Task: estimate the r²SCAN result for BaIn4Se7 in Pc, monoclinic.
Answer: net moment 0.0 μB/atom

Task: estimate the phonons alone in r²SCAN, at 300 K result for Sc2B2N in R-3m, rhombohedral.
Answer: mean free path of electrons at 300 K in r2SCAN 11.2 nm

Task: estimate the Boltzmann equation in PET-MAD, on a structure that the potential relaxed and DFT didn't result for MgTiB2O6 in R-3, rhombohedral (temperature: 300).
Answer: share of the lattice thermal conductivity that is tunnelling between modes at 300 K by the Boltzmann equation in a learned potential 3.87 %, share of the heat-carrying phonons' scattering that is by four-phonon collisions at 300 K by the Boltzmann equation in a learned potential 5.9 %, free path beyond which half of the heat is carried at 300 K by the Boltzmann equation in a learned potential 19.9 nm, lattice thermal conductivity along a at 300 K by the Boltzmann equation in a learned potential 12.13 W/(m K), lattice thermal conductivity along b at 300 K by the Boltzmann equation in a learned potential 12.13 W/(m K) and lattice thermal conductivity along c at 300 K by the Boltzmann equation in a learned potential 8.39 W/(m K)

Task: estimate the r²SCAN result for AlO(OH) in Cmc21, orthorhombic.
Answer: shear modulus 76 GPa and Young's modulus 185 GPa
In experiments on AlO(OH) (Pmn21), the shear modulus is 145.2 GPa (single crystal, Brillouin scattering).

Task: estimate the r²SCANh result for HgZn4Si5As10 in I-4, tetragonal.
Answer: static permittivity 13

Task: estimate the G0W0@r²SCAN result for MoON in I41md.
Answer: lifetime of electrons at 2 eV by G0W0 1.8 fs, inelastic mean free path of electrons at 2 eV by G0W0 0.5 nm and inelastic mean free path of electrons at 5 eV by G0W0 0.4 nm

Q: What does r²SCAN give for Rh3B2 in R-3c (spin-orbit: if heavy)?
A: The phonon-limited resistivity at 300 K along the best direction in r2SCAN, with any correction for spin-orbit coupling is 20.49 μΩ cm, the ratio of the highest to the lowest resistivity by direction in r2SCAN, with any correction for spin-orbit coupling is 1.86, the phonon-limited resistivity at 77 K by Ziman's formula in r2SCAN, with any correction for spin-orbit coupling is 3.49 μΩ cm, the rise of the phonon-limited resistivity with temperature at 300 K in r2SCAN, with any correction for spin-orbit coupling is 0.385 % per K, the Drude lifetime of the electrons at 300 K is 11.9 fs and the plasma energy in r2SCAN is 4.11 eV.

Q: What does r²SCAN+U give for Mg4NiO5 in R-3m, rhombohedral (temperature: 300)?
A: The share of the heat-carrying phonons' scattering that is by four-phonon collisions at 300 K by the Boltzmann equation in r2SCAN+U is 9.6 %, the free path beyond which half of the heat is carried at 300 K by the Boltzmann equation in r2SCAN+U is 16.6 nm and the rise in the lattice thermal conductivity in r2SCAN+U at 300 K with one isotope of each element is 10.1 %.

Task: estimate the r²SCAN result for AgO in P42/m.
Answer: calculated band gap 0.0 eV
As measured, AgO (P21/c) has a band gap of 1.1 eV (upper end of a quoted experimental range).

Q: What does Boltzmann equation in PET-MAD, on a structure that the potential relaxed and DFT didn't give for BiRh3S6 in P-31c, trigonal (temperature: 300)?
A: The share of the heat-carrying phonons' scattering that is by four-phonon collisions at 300 K by the Boltzmann equation in a learned potential is 6.0 %, the free path beyond which half of the heat is carried at 300 K by the Boltzmann equation in a learned potential is 16.9 nm, the lattice thermal conductivity along a at 300 K by the Boltzmann equation in a learned potential is 7.21 W/(m K), the lattice thermal conductivity along b at 300 K by the Boltzmann equation in a learned potential is 7.21 W/(m K) and the lattice thermal conductivity along c at 300 K by the Boltzmann equation in a learned potential is 1.72 W/(m K).

Q: What does r²SCAN give for B20 CoSi in P213?
A: The volume is 11 Å³/atom.

Q: What does TASK give for MgIn2S4 in R-3m, rhombohedral?
A: The calculated excess of the least direct gap over the band gap in TASK is 0.26 eV.

Q: What does r²SCAN+U give for Cs2NiGeO4 in Pca21, orthorhombic?
A: The energy of formation is -1.7 eV/atom.

Task: estimate the Meep, on r²SCAN with the gap of HSE06 result for Bi2SnS4 in Pnma, orthorhombic (gap: HSE06).
Answer: mask's difference in best focus between two pitches 12.1 nm and contrast of the mask's dense lines 92.7 %

Task: estimate the HSE result for SrSc2Se4 in Pnma.
Answer: calculated band gap 1.8 eV

Task: estimate the r²SCAN+rVV10 result for W2AlB2 in P4/mbm, tetragonal.
Answer: density 12.82 g/cm³, energy above competing phases 4 meV/atom, cohesive energy 6.98 eV/atom and states at Fermi level 0.35 per eV per atom